Computed values

We ran SevenNet-l3i5 (machine-learned potential) on NiAl₄ in R3̄m (remark: without LO-TO splitting) and found that its top zone-centre optical mode is 347 cm⁻¹.
We ran GFN1-xTB (tight binding) on Mo₂SSe₃ in C2/m (remark: doubtful: it relaxed to a cell whose proportions differ from the given one's by over 8%) and found that its atomic volume is 19.7 Å³/atom.
When In2GaAlP4 in Cm is calculated with PET-OMat-S (machine-learned potential), the atomic volume is 23.6 Å³/atom.
When TaAgAl in Imma is calculated with hybrid DFT (HSE06) (remark: without LO-TO splitting), the top zone-centre optical mode is 466 cm⁻¹.
When SnGe₂S₅Te in P1 is calculated with r2SCAN+D3(BJ), the theoretical bandgap is 0.58 eV.
When TiMoGe₂Si₂ in Amm2 is calculated with SevenNet-l3i5 (machine-learned potential), the Voigt–Reuss–Hill shear modulus is 58.33 GPa, the Young's modulus E in the Hill approximation is 153.5 GPa, the Poisson's ratio (Voigt–Reuss–Hill average) is 0.316, the vL (polycrystal) is 5.806 km s⁻¹, the transverse elastic wave velocity in the polycrystal is 3.011 km s⁻¹ and the Debye temperature derived from elastic moduli is 408.2 K.
We ran DFT (PBEsol) on MgCdZn2Se4 in P3m1 and found that its C13 is 37.40 GPa, its C33 is 100.5 GPa, its C44 is 16.16 GPa, its Poisson's ratio (Voigt–Reuss–Hill average) is 0.343, its vL (polycrystal) is 4.074 km s⁻¹ and its transverse elastic wave velocity in the polycrystal is 1.992 km s⁻¹.
When GeBiF₅ in C2/c is calculated with sX-LDA, the theoretical bandgap is 3.85 eV.
When Ca₂PbTe₃ in Immm is calculated with DFT (r2SCAN), the frequency of the highest optical mode at Γ in the computed cell is 188.9 cm⁻¹.
We ran vdW-DF3-opt2 on L12 niobium trialuminide and found that its lowest Γ-point phonon frequency excluding acoustic modes (imaginary reported as negative) is 206.7 cm⁻¹.
When Ti2AgAl3 in P3m1 is calculated with EAM (force field), the Voigt–Reuss–Hill shear modulus is 23.51 GPa, the Young's modulus E in the Hill approximation is 64.35 GPa, the C11 is 123.5 GPa, the C12 is 68.02 GPa, the C13 is 56.51 GPa and the C33 is 124.1 GPa.
When W₂VMo in Fm3̄m is calculated with GW (G₀W₀@PBEsol), the theoretical bandgap is 0.00 eV.
We ran DFT (PBEsol) on CuSbTe2 in Pnma and found that its atomic volume is 27.8 Å³/atom.
When Al₄PAs₃ in P4̄m2 is calculated with PET-MAD-S 1.6+D3(BJ) (machine-learned potential), the formation energy per atom is -0.62 eV per atom.
When LaAuSO₂ in P2₁ (-1.2% biaxial strain in the (001) plane) is calculated with DFT (PBEsol) (remark: without LO-TO splitting), the top zone-centre optical mode is 574 cm⁻¹.
We ran DD-PBE0 on BeZn₃S₂Se₂ in Cmm2 (-0.5% biaxial strain in the (001) plane) and found that its theoretical smallest valence-to-conduction band gap at the same k-point is 3.380 eV.
When wolframite indium tantalate (+0.5% biaxial strain in the (001) plane) is calculated with HSE12s (remark: without LO-TO splitting), the top zone-centre optical mode is 846 cm⁻¹. When unstrained InTaO4 (P2/c) is measured, the highest zone-centre phonon is 829 cm⁻¹ (powder, Raman scattering).
We ran HISS on YSO in Cmce (on the lattice of LaSO) and found that its theoretical bandgap is 2.61 eV.
When Ca₃Ag₂Si in P4/mmm is calculated with DFT (LDA), the DOS within ~0.2 eV of EF is 0.477 states/eV per atom.
We ran DFT (r2SCAN) on HfZr₃O₂ in C2/m and found that its atomic volume is 15.7 Å³/atom.
When CsAgBr₂ in R3̄m is calculated with HSE12s, the theoretical smallest valence-to-conduction band gap at the same k-point is 3.890 eV.
We ran DFT (LDA) on YScTe in P4/nmm and found that its formation energy per atom is -1.01 eV per atom.
We ran HISS on InAl5As3P3 in P3m1 and found that its me* is 0.32 m_e.
When Ra₂SrCaBr₈ in C2/m (+3% uniaxial strain along [010], other dimensions held) is calculated with DFT (r2SCAN), the theoretical bandgap is 4.48 eV.